Computed values

With DFT (r2SCAN), we obtain for scandium nitride (Sc2N) in P-3m1, #164 a crystal density of 3.57 g/cc, a cohesive energy of the solid of 5.70 eV per atom and an electronic density of states at the Fermi level N(EF) of 0.443 per eV per atom.

Experiment gives TiSi2 (Fddd) a formation enthalpy of -0.59 eV per atom (give or take 0.029, by high-temperature calorimetry). Calculations on C54-TiSi2 with DFT (PBEsol) yield an E_form of -0.7 eV per atom.

With DFT (r2SCAN), we obtain for the (201) surface plane of nickel gallium boride (Ni9GaB8) in Cmcm, #63 (no spin) a surface energy of 2.1 J/m².

Calculations on bismuth ruthenium oxide (BiRuO5) in P1, #1 with r2SCAN+rVV10 yield an energy of exfoliation of 16.46 meV Å⁻².